First-principles data

crystal, space group, method, result, experiment
AgTaO₃, R3̄c, MS2, volume 12.0 Å³ per atom, AgTaO3 (R3c): volume = 12.10 Å³/atom (diffraction)
NbW₂, I4/mmm, "Meep, on r2SCAN", wire-grid extinction ratio at 365 nm 36.2 dB; wire-grid transmittance at 365 nm 65 %, -
Ag₂CdGeS₄, Pmn2₁, HSEsol, computed least direct gap 1.71 eV; density 4.92 g/cm³; energy above competing phases -12 meV/atom, "density = 4.8334 g/cm³ (orthorhombic, Pmn2_1, X-ray density); Ag2CdGeS4 (Pna21): optical gap = 2.32 eV (at an unstated temperature, by diffuse reflectance spectroscopy)"
Mg4Pd4GeSb3, P-43m, r2SCAN+rVV10, least plasma energy over polarisations 4.87 eV; ratio of the second-greatest to the greatest of the three principal plasma energies 1; share of sunlight that a flat surface absorbs 30 %; transmittance of daylight through a film 10 nm thick 84 %; plasmonic quality −ε1/ε2 at 633 nm 3.33; reflectance at 633 nm 82 %, -